First-principles data

| crystal | symmetry | case | functional | remark | result | measured |
|---|---|---|---|---|---|---|
| titanium disulfide (TiS2) | P63/mmc, #194 | - | rVV10 | - | lattice parameter a 3.374 Å; unit cell dimension c 11.96 Å; calculated density 3.153 g/cm³; avg. NN distance r_NN 2.463 Å; minimum first-shell distance around Ti 2.463 Å; longest Ti–neighbour distance in the first coordination sphere 2.463 Å | TiS2 (P-3m1): density 3.28 g/cm³ |
| Hf2VTiO8 | Pmm2 | - | SevenNet-l3i5 (machine-learned potential) | without LO-TO splitting | highest optical phonon frequency at Γ 719 cm⁻¹ | - |
| PtMoSe3Te | P3m1, #156 | - | r2SCAN+rVV10 | - | DOS within ~0.2 eV of E_F 0.529 states/eV per atom | - |
| zinc germanium nitride (ZnGeN2) | R3m, #160 | shear strain of +0.75% between the [11-20] and [1-100] directions | revPBE+D3(BJ) | without LO-TO splitting | highest optical phonon frequency at Γ 754 cm⁻¹ | unstrained ZnGeN2 (Pna21): highest zone-centre phonon 785.9 cm⁻¹ (single crystal, polarized micro-Raman) |
| ordered Hf0.5Zr0.5S2 | Pc, #7 | same cell size and shape as HfTiS4 | SCAN | - | directionally averaged hole effective mass (harmonic mean) 0.464 m_e | - |
| BaLi2Se2 | I4/mmm, #139 | - | DFT-PBE | - | calculated density 4.410 g/cm³; avg. NN distance r_NN 2.754 Å; lattice parameter a 4.146 Å; unit cell dimension c 13.54 Å; average distance from the Li site to its 4 nearest neighbors 2.575 Å | - |
| HfMo2VO8 | P-4m2 | - | PET-OMat-S (machine-learned potential) | doubtful: it relaxed to a cell whose proportions differ from the given one's by over 8% | stiffness matrix element C44 32.00 GPa; Poisson's ratio (Hill) 0.380; longitudinal wave velocity of the polycrystalline aggregate 6.310 km/s; v_t (polycrystal) 2.780 km/s; θ_D from elastic constants 396.0 K | - |
| SnAl2 | Immm, #71 | pressurized to 3 GPa | DFT-PBE | - | DOS within ~0.2 eV of E_F 0.435 states/eV per atom; average band velocity magnitude at E_F 14.33 10⁵ m/s | - |